Computed values

- Ta6WMo5 (space group C2/m), V substituting for Mo (site 3 of 3), 1 in 10: optPBE-vdW density of states within about 0.4 eV of the Fermi energy 0.813 states/eV per atom
- Sr2Sn3O8 (space group C2/m), S on the O site (site 2 of 3), site fraction 1/16: hybrid DFT (HSE06) computed largest E_g near the Fermi energy 3.541 eV, computed electronic gap between occupied and empty levels 3.541 eV
- LuSF (space group R-3m), (11-20) surface, 3.9 Å film: hybrid DFT (HSE06) VBM depth below vacuum 7.34 eV
- Y8SiSe3S4 (space group R-3m), I substituting for Se, 1 in 6: hybrid DFT (HSE06) substitution energy 2.58 eV
- Ni3Al (space group P63/mmc), (0001) surface, 8.1 Å film: DFT (LDA) total magnetic moment per atom 0.16 Bohr magnetons per atom
- Bi2InSe4I (space group C2/m), neutral I interstitial, 24-atom cell: DFT (r2SCAN) computed largest E_g near the Fermi energy 1.039 eV, computed electronic gap between occupied and empty levels 0.000 eV
- Pb2CdSeTe2 (space group Imm2), (010)-oriented surface, 12.4 Å thick: DFT (PBEsol) E_vac − E_CBM 4.20 eV
- CuB2C8N8, freestanding sheet: r²SCAN+D4 maximum spin magnetic moment on a single atom 0.755 μ_B
- TiCrAs (space group P-62m), P substituting for As (next to 6 Cr and 3 Ti), 1 in 9: MACE-MPA-0 (machine-learned potential) substitution energy -1.47 eV
- Mg2Cd2ZnS5 (space group Imm2): MACE-MPA-0+D3(BJ) (machine-learned potential) compression modulus 62 GPa
- VAl12 (space group Im-3), Hg on the Al site, site fraction 1/24: r²SCAN-L density of states within about 0.4 eV of the Fermi energy 0.528 states/eV per atom
- ZrO2 (space group Pca2_1), (110)-oriented surface, 7.3 Å thick: DFT (r2SCAN) VBM depth below vacuum 6.01 eV
- SrZnBiSb (space group C2/m), neutral Sr vacancy, 32-atom supercell, elemental reference states: hybrid DFT (HSE06) (remark: doubtful: it includes the strain energy of another functional's geometry) defect formation energy 3.20 eV
- Ta2Nb2Ir5 (space group Immm): DFT (LDA) (remark: doubtful: it includes the strain energy of another functional's geometry) heat of formation -0.53 eV atom⁻¹
- Y3Sc2InN6 (space group Cmmm), (010)-oriented surface, 21.3 Å thick: GAM (remark: doubtful: it includes the strain energy of another functional's geometry) surface energy per unit area 0.83 J/m2
- Pt5InBi (space group P4/mmm), neutral Pt vacancy (12-fold site), 28-atom supercell, elemental reference states: hybrid DFT (HSE06) (remark: doubtful: it includes the strain energy of another functional's geometry) defect formation energy 0.95 eV
- CrB-type YSi, Hf on the Y site, site fraction 1/16: DFT (PBEsol) substitution energy 0.53 eV
- Sn5S6Se4 (space group C2/m), freestanding sheet, 2-layer-thick film: HSE06+D3 computed direct gap E_g,dir 1.856 eV; vs measured: bulk SnS1.2Se0.8 (alloy, P-3m1): band gap = 1.71 eV (300 K, piezoreflectance)
- Rb2MgCl2I2 (space group I4/mmm), Br on the I site, site fraction 1/10: DFT (r2SCAN) cell length a 5.125 angstrom, lattice constant c 18.05 angstrom, avg. dopant–NN distance 2.639 angstrom, relative change in volume per atom -0.781 %
- GaAl4P4As (space group Imm2), (100) surface, 7.8 Å film: DFT (r2SCAN) E_vac − E_CBM 4.17 eV
- EuHBr (space group P4/nmm): DFT (PBEsol) computed largest E_g near the Fermi energy 0.217 eV, computed electronic gap between occupied and empty levels 0.217 eV
- VNi2Ga (space group P4/mmm): DFT (PBEsol) density of states within about 0.2 eV of the Fermi energy 0.961 states/eV per atom, mean Fermi speed 3.123 10⁵ m/s
- Hf3TaSe4Te4 (space group Cm), freestanding sheet, 2-layer-thick film: r²SCAN+D3(BJ) cleavage energy 0.37 J/m2
- Y2Cu7Al (space group P-4m2), Fe substituting for Cu (site 2 of 5), 1 in 28: DFT (r2SCAN) (remark: doubtful) net μ_spin per cell 2.26 μ_B